Calculated properties

Sr<sub>2</sub>FeO<sub>3</sub> (Immm) was studied in HSE (remark: doubtful), where its theoretical bandgap equals 1.68 eV.
Within HSE, Nb<sub>3</sub>C (Cmcm) (on the lattice of V3C) is found to have a D(E) averaged from about 0.2 eV below to about 0.2 eV above E<sub>F</sub> of 0.346 states/eV per atom.
Within GGA-PBEsol, MgMoIr<sub>2</sub> (P4/mmm) (remark: doubtful) is found to have a resistivity ρ at 300 K of 11.7 μΩ-cm.
CdMgZn<sub>2</sub>Te<sub>4</sub> (I-4) was studied in PET-OMat-S (machine-learned potential), where its cell volume per atom equals 32.4 Å3/atom.
TiTaCo<sub>2</sub>Si<sub>2</sub> (Amm2) (-1.2% biaxial strain in the (010) plane) was studied in r²SCAN, where its cell volume per atom equals 12.9 Å3/atom.
Within PBEsol+DMFT, W<sub>2</sub>VC<sub>2</sub>Si (Amm2) is found to have a largest paramagnetic-state d-shell local moment at long times of 0.248 μB, a max. d-shell μ<sub>inst</sub> of 1.817 μB and a quasiparticle mass enhancement 1/Z of 1.146.
Within HSE, ZrSn<sub>2</sub>CuN (P4/mmm) is found to have a ΔH<sub>f</sub> of 0.12 eV atom⁻¹.
Within LDA, KAuSe<sub>2</sub> (P4/mbm) (-3% biaxial strain in the (100) plane, other dimensions held) is found to have a theoretical bandgap of 0.59 eV.
In7As2Sb5 (R3m) was studied in PET-MAD-S 1.6 (machine-learned potential), where its ΔH<sub>f</sub> equals -0.26 eV atom⁻¹.
caesium dichlorobromide (R-3m) was studied in LDA (VWN), where its harmonic average of the effective mass of holes over crystal directions equals 1.921 m_e.
Within GGA-PBEsol, ordered SrTe<sub>0.25</sub>Se<sub>0.75</sub> (P4/mmm) is found to have a C13 of 13.31 GPa, a C33 of 100.5 GPa, a C44 of 19.15 GPa, a ν<sub>H</sub> of 0.237, a longitudinal sound velocity v<sub>l</sub> (polycrystalline) of 4.058 km/s and an isotropic aggregate V<sub>S</sub> of 2.381 km/s.
In experiments on Cu3SbS4 (I-42m), the volume is 19.49 Å³/atom (diffraction). Within SevenNet-0 (machine-learned potential), Cu3SbS4 (P-43m) is found to have a cell volume per atom of 19.8 Å3/atom.